formula & space group & system & experimental value & theory & result \\
\hline
IrNiSi$_4$ & R$\bar{3}$m & silicon-site germanium (GeSi) (4-fold site), 1 out of 16 & - & DFT-PBEsol & substitutional energy 0.6 eV \\
InGaSe$_3$ & Cc & - & - & DFT (LDA) & conduction-band effective mass 0.11 m₀ \\
SnGe3S4Se2Te2 & Cm & - & - & rev-vdW-DF2 & volume 24 A^3/atom \\
L12 TiPd$_3$ & - & - & volume = 13.94 Å³/atom (diffraction) & PET-OMat-S (machine-learned potential) & volume 15 A^3/atom \\